Computed values

We ran PBE on neutral V_{P} (next to 1 B) in GaAl6BP8 (space group P-42m, No. 111) (32-site supercell) and found that its maximum change in position of a host atom is 0.573 Å.
We ran MACE-MPA-0 (machine-learned potential) on Cd2ZnTe3 (space group Cmc21, No. 36) and found that its volume is 34 Å³ per atom.
When the (001) facet of TiRuSi (space group Pnma, No. 62) (7.2 Å slab) is calculated with PBE, the work function φ is 3.6 eV.
When the (10-10) surface of ZrN (space group P63/mmc) (11.0 Å film) is calculated with revPBE (remark: doubtful: it includes the strain energy of another functional's geometry), the specific surface energy is 1.5 J m-2.
We ran AM05 on Rb2SnClI5 (space group I4mm, No. 107) and found that its formation energy per atom is -1.0 eV atom⁻¹.
We ran RPBE on a neutral Ga-on-Al antisite in GaAlPSb (space group R3m) (28-atom cell) and found that its electronic DOS in a window of about ±0.4 eV centered on the Fermi energy is 0.045 states/eV per atom.
When the (0001) facet of D019 WCo3 (space group P63/mmc, No. 194) (4.1 Å slab) is calculated with PBE, the net magnetic moment μ is 0.5 Bohr magnetons per atom.
We ran WC on HfTiSi2 (space group P21/m, No. 11) (remark: doubtful: it includes the strain energy of another functional's geometry) and found that its formation energy per atom is -0.8 eV atom⁻¹.
We ran PBEsol on Heusler LiPd2Ge (space group Fm-3m) and found that its electronic DOS in a window of about ±0.4 eV centered on the Fermi energy is 0.450 states/eV per atom.
We ran PBEsol on Lu2ScAlO6 (space group R3) and found that its formation energy per atom is -3.4 eV atom⁻¹.
We ran LAK on the (11-20) facet of GaAlNP (space group P3m1, No. 156) (3.5 Å slab) (remark: doubtful: it includes the strain energy of another functional's geometry) and found that its specific surface energy is 0.4 J m-2.
We ran PBE+D3(BJ) on VPtSSe3 (space group Pm) and found that its volume is 19 Å³ per atom.
We ran PBEsol on Mg3ZnO4 (space group Pm-3m, No. 221) and found that its volume is 9 Å³ per atom.
When a two-dimensional (2D) nanosheet of In2GaAlSe6 (space group Cm, No. 8) (thickness of 2 layers) is calculated with rSCAN (remark: doubtful), the VBM depth below vacuum is 5.7 eV.
When the (11-20) surface of CdZnSe2 (space group P3m1) (8.4 Å film) is calculated with LDA, the specific surface energy is 0.4 J m-2.
When neutral Ge_{Si} in GeSiO4 (space group Cmmm, No. 65) (biaxial ε_∥ = -1.5% on (001) ≡ {001}_tet, 24 atoms/cell, μ_i from the pure elements) is calculated with r2SCAN (remark: doubtful: it includes the strain energy of another functional's geometry), the E_form is 3.2 eV.
When WRu (space group R-3m) is calculated with PBEsol, the electronic DOS in a window of about ±0.2 eV centered on the Fermi energy is 0.930 states/eV per atom and the Fermi velocity averaged over the Fermi surface is 5.645 10⁵ m/s.
We ran SevenNet-0 (machine-learned potential) on In4AlGa3N8 (space group Pm, No. 6) and found that its G_VRH is 65.61 GPa, its VRH Young's modulus is 171.8 GPa, its Γ-point frequency of the computational cell's topmost phonon branch is 646.2 cm^-1 and its excess enthalpy over a mechanical mixture of Pm InGaN2 and Pm InAlN2 is -2.160 meV atom⁻¹.
We ran r2SCAN on Al4HfZrC5 (space group R3m, No. 160) and found that its electronic DOS in a window of about ±0.4 eV centered on the Fermi energy is 0.141 states/eV per atom.
We ran MS2 on PtCuAl4 (space group I422, No. 97) and found that its electronic DOS in a window of about ±0.2 eV centered on the Fermi energy is 0.378 states/eV per atom.
We ran LDA on the (11-20) surface of In2GaAlSb4 (space group P3m1) (6.7 Å film) and found that its VBM depth below vacuum is 5.0 eV.
We ran PBE on the (11-20) surface of Ge3Si (space group P3m1) (6.0 Å film, hydrogen-capped) and found that its nucleus-to-nucleus film thickness excluding hydrogen atoms is 3.979 Å and its d_min (non-H atoms only) is 2.413 Å.
When alpha-manganese(III) oxide (space group Ia-3, No. 206) is calculated with PBEsol+U, the maximum spin magnetic moment on a single atom is 4.010 Bohr magnetons. When Mn2O3 (Pbca) is measured, the ordered moment is 3.5 μB (for Mn, 2 K, neutron powder diffraction).
We ran PBEsol on K2TaNbO6 (space group P4/mmm, No. 123) and found that its formation energy per atom is -2.7 eV atom⁻¹.